First-principles data

Calculations on AuMn₃N (space group Pm-3m, No. 221) with r2SCAN (remark: the magnetic order is undecided) yield a maximum atomic magnetic moment μ_max of 3.29 Bohr magnetons, a spontaneous magnetization of 1.97 T, an unsigned degree of spin polarisation at EF of 19 % and an energy of the lowest non-ferromagnetic order relative to the ferromagnetic state of 2 meV per magnetic atom.

Calculations on the (010) surface of Fe6Ga2Al (space group C2/m) with r2SCAN yield an E_surf of 1.66 J m-2.

With r2SCAN, we obtain for Sc4CoNi2 (space group R-3m) a maximum atomic magnetic moment μ_max of 0.98 Bohr magnetons, a spontaneous magnetization of 0.00 T, an unsigned degree of spin polarisation at EF of 0.00 % and an energy of the lowest non-ferromagnetic order relative to the ferromagnetic state of -5 meV per magnetic atom.

With r2SCAN, we obtain for Co8Pt3 (space group C2/m) a D_calc of 13.06 g/cc, an energy above the convex hull of competing phases of 54 meV/atom, a cohesive energy Ec of 5.05 eV per atom and a density of states at the Fermi level of 0.79 per eV per atom.

Calculations on corundum (aluminum oxide) with derived from VASP (r2SCAN) and from the RPA on formation and cohesion (on r2SCAN's orbitals) yield a ΔEf(RPA) − ΔEf(DFT) of -0.084 eV per atom.

With HSE06, we obtain for GeSiON2 (space group Cm) a calculated smallest valence-to-conduction band separation at the same k-point of 5.26 eV and a bandgap calculated with spin–orbit coupling (SOC) of 5.26 eV.

With r2SCAN+U, we obtain for MoInF₆ (space group R-3, No. 148) a D_calc of 4.68 g/cc and an energy above the convex hull of competing phases of 2 meV/atom.

Calculations on Ti2Si2O7 (space group C2/m) with r2SCAN yield a bulk modulus B0 of 175 GPa.

With r2SCAN, we obtain for the (0001) surface of Zr5ZnPb3 (space group P63/mcm) a work function Φ of 3.47 eV.

Calculations on BeCa₂N₂ (space group I4/mmm, No. 139) with diffusion Monte Carlo on cohesion (with LDA's fixed nodes) yield a DMC cohesive energy of 4.43 eV per atom.

With r2SCAN, we obtain for Ba₄P₂O(010) (space group Cmce, No. 64) an ionization energy of 2.79 eV.

Calculations on CsCu2Br3 (space group Cmcm) with r2SCAN+rVV10 yield an enthalpy of formation of -0.93 eV per atom.

Experiment gives Se (R-3) a volume of 27.51 Å³/atom (diffraction). With r2SCAN+rVV10, we obtain for Se (selenium) (space group R-3, No. 148) a mean atomic volume of 27.2 Å3/atom.

Calculations on beta-Sr₂GeN₂(010) with r2SCAN+rVV10 yield an E_surf of 0.78 J m-2.

With the RPA on formation and cohesion (on r2SCAN's orbitals), we obtain for VCuK₂S₄ (space group Fddd, No. 70) an ACFDT-RPA formation energy of -1.127 eV per atom.

Calculations on Rh₃Tc (space group P6₃/mmc, No. 194) with r2SCAN yield a D_calc of 12.26 g/cc, an energy above the convex hull of competing phases of 48 meV/atom, a cohesive energy Ec of 5.72 eV per atom and a density of states at the Fermi level of 1.19 per eV per atom.

With PBEsol+DMFT at 600 K with a fixed double counting, we obtain for Ga₂Fe₃Si₄ (space group Cmcm, No. 63) a magnetic-ion PDOS normalized to the total DOS at the poorer DMFT gap edge (0 when the gap is absent or determined by a wide band) of 0.00 %.

With r2SCAN, we obtain for Ca2Ru3B5 (space group C2) an enthalpy of formation of -0.47 eV per atom.

Calculations on Mg2NbN3 (space group P21/c) with r2SCAN yield a mean atomic volume of 10.5 Å3/atom.

With r2SCAN, we obtain for AuCs₃Ge₄ (space group Pmmn, No. 59) a D_calc of 5.00 g/cc, an energy above the convex hull of competing phases of -54 meV/atom and a cohesive energy Ec of 2.96 eV per atom.

Calculations on LiIO₄·3H₂O (space group P6₃mc, No. 186) with HSE06 yield a calculated Eg of 4.38 eV.

Calculations on Ti3Ni4As4 (space group P-43m) with r2SCAN yield a magnetization M of 0.00 μB per atom.

With derived from diffusion Monte Carlo on cohesion (with LDA's fixed nodes) and from the RPA on formation and cohesion (on r2SCAN's orbitals), we obtain for Li4SrP2 (space group R-3m) a RPA underbinding in the cohesive energy of 0.11 eV per atom.

With r2SCAN, we obtain for Al₂Ta₃Si₄ (space group Fddd, No. 70) a mean atomic volume of 15.0 Å3/atom.